monoclinic AlLaO8Ta2 (space group P2, monoclinic)
functional: HSE06 hybrid DFT
photon energy at which the absorption coefficient reaches 10 μm⁻¹: 5.680 eV
reflectivity at 589 nm: 13.47 %
n(589 nm): 2.159
extinction coefficient at 589 nm: 0.000
n(193 nm): 3.017
extinction coefficient at 193 nm: 0.816

tetragonal Hg3S5Zn2 (space group I-4m2, tetragonal), -0.5% uniaxial strain parallel to [001]
functional: DFT (PBEsol)
remark: doubtful: the gap is so narrow that the bands may be inverted
hole effective mass mh* harmonically averaged over directions: 0.090 m_0

HfSbS4 (space group C2/m)
functional: rev-vdW-DF2
volume per atom: 23.0 Å3/atom

tetragonal Al2CrFe5 (space group I4/mmm, tetragonal)
functional: PET-OMat-S (machine-learned potential)
min. optical phonon freq. at Γ (imag. as negative): 185.1 cm^-1

tetragonal SnTi2V (space group P42/mmc, tetragonal)
functional: TM
total magnetic moment per atom: 0.01 μ_B/atom

monoclinic Ge4NiPt7 (space group C2/m, monoclinic)
functional: DFT (PBEsol)
DOS near EF (about ±0.4 eV): 0.347 states/eV per atom

AgC2N3 (space group Cmcm), +2% uniaxial strain along [001], other dimensions held
functional: TASK
conduction-band effective mass: 0.47 m_0

metacinnabar (HgS), +2.4% uniaxial strain parallel to [110]
functional: Stillinger-Weber (force field)
volume per atom: 25.3 Å3/atom
experiment: unstrained HgS (F-43m): volume = 25.05 Å³/atom (diffraction)

tetragonal Ag4Ba2PSn3 (space group P-4m2, tetragonal)
functional: PET-OMAD-S (machine-learned potential)
arithmetic mean of the Voigt and Reuss shear moduli: 11.21 GPa
VRH Young's modulus: 31.66 GPa
elastic stiffness constant C11: 85.44 GPa
elastic stiffness constant C12: 42.05 GPa
elastic stiffness constant C13: 50.49 GPa
elastic stiffness constant C33: 84.18 GPa

monoclinic AsLa3OS2 (space group C2/m, monoclinic)
functional: r2SCANh
calculated band-gap energy: 1.02 eV

orthorhombic PbSe3TeZn3 (space group Imm2, orthorhombic), constrained to the CdZn3Se3Te lattice
functional: r2SCAN meta-GGA
remark: doubtful: the gap is so narrow that the bands may be inverted
hole effective mass mh* harmonically averaged over directions: 0.404 m_0

tetragonal AlBNa2Se4 (space group I-4, tetragonal)
functional: r2SCAN meta-GGA
formation energy per atom: -0.91 eV/atom

tetragonal AlFe2GaRh2Ti2 (space group P-4m2, tetragonal)
functional: r2SCAN meta-GGA
B0: 214 GPa

tetragonal As2BaGe2 (space group P42mc, tetragonal)
functional: HSE06 hybrid DFT
calculated Eg (direct): 0.963 eV

orthorhombic HfPbPd (space group Pnma, orthorhombic), constrained to the HfCuPb lattice
functional: r2SCAN meta-GGA
nearest-neighbor distance averaged over all atoms: 2.679 Å
mean bond length between the Pd site and its 9 nearest neighbours: 2.838 Å

hexagonal AlGaSe2 (space group P-6m2, hexagonal), (0001) in-plane biaxial strain of -2%
functional: r2SCAN+D3(BJ)
volume per atom: 24.0 Å3/atom